Lattice constant a: calculated and measured

quadruple perovskite NaMn7O12 (Im-3): calculated: PBE+U 7.435 Å | experiment: 7.304 Å (experimental cell quoted from J. Solid State Chem. 6); 7.308 Å (CaCu3Mn4O12 type)
BaCuBi (P63/mmc): calculated: DFT (r2SCAN) 4.72 Å; DFT (PBEsol) 4.668 Å | experiment: 4.726 Å (diffraction)
Li2NiO2 (P-3m1): calculated: hybrid DFT (HSE06) 3.087 Å; DFT (r2SCAN) 3.089 Å | experiment: 3.095 Å (powder neutron diffraction)
Gd2AuAl6Si4 (R-3m): calculated: PBE+U 4.215 Å | experiment: 4.175 Å (293 K, diffraction)
Eu3Pt7B2 (R-3m): calculated: PBE+U 5.611 Å | experiment: 5.548 Å (293 K, diffraction)
C15 LaOs2 (Fd-3m): calculated: DFT (PBEsol) 7.66 Å | experiment: 7.737 Å (C15); 7.736 Å (C15 Cu2Mg type)
Cu2TlS2 (I4/mmm): calculated: DFT (PBEsol) 3.7 Å; DFT (r2SCAN) 3.761 Å; DFT (PBE) 3.797 Å | experiment: 3.777 Å (diffraction); 3.777 Å
C15 HoPt2: calculated: PBE0 7.605 Å; DFT (PBEsol) 7.567 Å; DFT (PBE) 7.671 Å | experiment: 7.586 Å (diffraction); 7.591 Å (powder X-ray diffraction)
LaGe3 (R-3m): calculated: DFT (PBEsol) 6.337 Å | experiment: 6.376 Å (powder X-ray diffraction)
Sr2ZnN2 (I4/mmm): calculated: DFT (PBEsol) 3.826 Å; DFT (r2SCAN) 3.858 Å | experiment: 3.857 Å (diffraction)
NaNdSe2 (R-3m): calculated: DFT (PBEsol) 4.224 Å | experiment: 4.25 Å (α-NaFeO2 type, hexagonal axes)
C3H12BN (R3m): calculated: rVV10 8.809 Å | experiment: 9.079 Å (single crystal, 150 K, single-crystal X-ray diffraction)
hocartite (Ag2FeSnS4): calculated: DFT (PBEsol) 5.506 Å | experiment: 5.74 Å (hocartite, natural, some Zn on Fe site)
LiPtGa2 (Fm-3m): calculated: DFT (PBE) 6.183 Å; DFT (PBEsol) 6.088 Å | experiment: 6.055 Å (filled CaF2 type)
tetragonal BaSnF4: calculated: rev-vdW-DF2 4.392 Å; PBE+D3(BJ) 4.403 Å; r²SCAN+D3(BJ) 4.32 Å | experiment: 4.352 Å (298 K, neutron powder diffraction); 4.356 Å (tetragonal); 4.344 Å (tetragonal, powder, precipitated and leached in water, crystallites about 14 by 46 nm, X-ray diffraction); 4.354 Å (synchrotron powder XRD)
CeRh2Sn2 (P4/nmm): calculated: DFT (PBEsol) 4.398 Å | experiment: 4.472 Å (polycrystal)